Computed values

NaNCO (R3m)
functional: SevenNet-l3i5 (machine-learned potential)
volume: 14.8 Å³ per atom
experiment: volume = 13.93 Å³/atom (diffraction)

Pt₂Al₃ (P3̄m1), +3% isotropic strain within the (0001) plane
functional: DFT (r2SCAN)
resistivity from phonons at 300 K (in the basal plane): 6.327 μΩ cm
resistivity from phonons at 300 K (along c): 10.84 μΩ cm
electron-phonon coupling constant λ: 0.199
electrons' mean free path at 300 K: 24.77 nm

BaSrMo₂O₈ (I4̄)
functional: DFT (PBEsol)
bulk modulus: 67 GPa

hcp Mg (P63/mmc), +1.5% biaxial strain in the (0001) plane, other dimensions held
functional: DFT (r2SCAN)
remark: without LO-TO splitting
top optical phonon: 258 cm⁻¹
experiment: unstrained Mg (hcp, P63/mmc): highest zone-centre phonon = 7.23 THz (290 K, Γ3+ mode, from force-constant fit to measured phonon data)

HfNbN₂ (P6̄m2)
functional: DFT (r2SCAN)
elastic constant C13: 149.0 GPa
elastic constant C33: 609.7 GPa
elastic constant C44: 141.2 GPa
Drude plasma energy (mean over directions): 4.282 eV
Drude plasma energy (in the basal plane): 3.584 eV
Drude plasma energy (along c): 5.415 eV

ScInN₂ (P4̄m2), +1.2% [001] uniaxial strain
functional: DFT (PBEsol)
calculated band gap: 1.20 eV

rock-salt SnAs (Fm-3m), at 3 GPa
functional: DFT (PBEsol)
volume: 22.4 Å³ per atom

antifluorite magnesium silicide, +1% isotropic strain within the (110) plane
functional: DFT (r2SCAN)
volume: 21.5 Å³ per atom
experiment: unstrained Mg2Si (Fm-3m): volume = 21.34 Å³/atom (diffraction)

YLu3Pt4Sb4 (P-43m)
functional: DFT (PBEsol)
bulk modulus: 114 GPa

ZrWGe₂ (P6̄m2)
functional: DFT (PBEsol)
volume: 18.1 Å³ per atom

KNa₃O₂ (Pn3̄m)
functional: DFT (PBEsol)
mean electron mass: 0.33 electron masses

cubic rhenium trioxide, under an applied pressure of 20 GPa
functional: SCAN
remark: doubtful
density of states within about 0.2 eV of the Fermi level: 0.194 states/eV per atom